Computed values

Within HSE, PtAu2In in No. 123 is found to have a N(E) within ~0.2 eV of E_F of 0.368 states/eV per atom and a ⟨v_F⟩ of 8.501 10⁵ m/s.

Experiment gives AgInTe2 (I-42d) a highest zone-centre phonon of 168 cm⁻¹ (far-infrared reflectivity). silver indium ditelluride in No. 122 was studied in r²SCAN (remark: without LO-TO splitting), where its maximum zone-center phonon frequency (no LO-TO splitting) equals 164 cm⁻¹.